Computed values

## Fe-Al-Sn compound Fe3Al2Sn in P-3m1, trigonal
r²SCAN+SOC results
total magnetic moment per atom: 0.85 μB/atom

## quaternary Heusler MnCoNiSn in F-43m, +1% biaxial strain in the (001) plane, other dimensions held
DFT-r2SCAN results
total magnetic moment per atom: 1.50 μB/atom
lab value: unstrained MnCoNiSn (F-43m): saturation moment per atom = 1.2 μB (5 K, magnetisation isotherm to 50 kOe)

## 1T-MnSe2 in P-3m1, trigonal, +1.5% biaxial strain in the (0001) plane
optB86b-vdW results
total magnetic moment per atom: 0.94 μB/atom
lab value: MnSe2 (P-3m1): saturation moment per atom = 1.3 μB (monolayer, film, approximate, MBE-grown on GaSe-seeded GaAs)

## Mn-Rh-Al compound MnRh2Al3 in P4/mmm, tetragonal, +3% biaxial strain in the (110) plane, other dimensions held
DFT-HSE06 results
remark: doubtful: the cells may be in different spin or electronic states, so their differences needn't come from the stated change
total magnetic moment per atom: 0.57 μB/atom

## MnGa2Se4 (manganese gallium selenide) in I-4, tetragonal, -3.6% biaxial strain in the (001) plane, other dimensions held
DFT-r2SCAN results
total magnetic moment per atom: 0.71 μB/atom

## Zn3CoN (zinc cobalt nitride) in P4/mmm, tetragonal
TM results
total magnetic moment per atom: 0.15 μB/atom

## Ti2Ge2O7 in C2/m, on the lattice of Ti2Si2O7
AM05 results
total magnetic moment per atom: 0.18 μB/atom

## full-Heusler FeCo2Ga, +0.8% biaxial strain in the (001) plane
optB86b-vdW results
total magnetic moment per atom: 1.25 μB/atom
lab value: unstrained FeCo2Ga (Fm-3m): saturation moment per atom = 1.292 μB

## Pd-Mn compound PdMn7 in Fm-3m, cubic
DFT-r2SCAN results
remark: doubtful
total magnetic moment per atom: 2.39 μB/atom

## Cu2CrScO4 (copper chromium scandium oxide) in P2/m, monoclinic, on the lattice of Cu2CrGaO4
mBEEF results
total magnetic moment per atom: 0.00 μB/atom

## Ta-V-Au compound TaVAu6 in Cmmm, orthorhombic
DFT-r2SCAN results
total magnetic moment per atom: 0.28 μB/atom

## ZnFe7N2 (zinc iron nitride) in I4/mmm, tetragonal
DFT-HSE06 results
total magnetic moment per atom: 1.91 μB/atom

## perovskite SrFeO3, +3% uniaxial strain along [001]
DFT-PBEsol results
total magnetic moment per atom: 0.69 μB/atom
lab value: unstrained SrFeO3 (Pm-3m): saturation moment per atom = 0.7 μB (in a saturating field, 4 K, pulsed-field magnetization along [111])

## Mn-Pb-Al compound MnPbAl2 in I4/mmm, tetragonal
LDA+SOC results
total magnetic moment per atom: 0.81 μB/atom

## LiCrBr4 (lithium chromium bromide) in I-4, tetragonal
DFT-r2SCAN results
total magnetic moment per atom: 0.00 μB/atom

## Fe-Al compound FeAl in Imma, orthorhombic
DFT (LDA) results
total magnetic moment per atom: 0.84 μB/atom

## Co4Pt in Immm
DFT (LDA) results
total magnetic moment per atom: 1.40 μB/atom

## Fe-Pb compound Fe5Pb in P-3m1, trigonal
SOGGA11 results
total magnetic moment per atom: 1.99 μB/atom

## CuNiGe3O8 in Cm, monoclinic, -2.25% biaxial strain in the (100) plane
BEEF-vdW results
total magnetic moment per atom: 0.23 μB/atom

## Cr-Ni-Pt compound Cr2Ni3Pt3 in Fmmm, orthorhombic
DFT-r2SCAN results
total magnetic moment per atom: 0.97 μB/atom

## Mn-Pt compound Mn3Pt2 in P4/mmm, tetragonal, -2% uniaxial strain along [100]
WC results
remark: not the ground state; doubtful
total magnetic moment per atom: 1.75 μB/atom

## CrSnO2 (chromium tin oxide) in P63/mmc, hexagonal, +0.75% biaxial strain in the (11-20) plane
DFT-r2SCAN results
total magnetic moment per atom: 0.75 μB/atom

## Pb2FeO2F2 in I4/mmm
DFT-HSE06 results
total magnetic moment per atom: 0.57 μB/atom

## Fe-Co-Ni compound FeCo2Ni5 in P2/m, monoclinic
mBEEF results
total magnetic moment per atom: 1.25 μB/atom